| compound | symmetry | functional | V/N [Å^3/atom] | measured |
|---|---|---|---|---|
| Cu2 Ge1 Hg1 S4 | Fmm2, No. 42 | PET-MAD-S 1.6 (machine-learned potential) | 20 | Cu2 Ge1 Hg1 S4 (I-42m): volume = 19.84 Å³/atom (diffraction) |
| Ba1 Cs2 S4 Zn2 | C2/m, No. 12 | HSE06 hybrid DFT | 31 | - |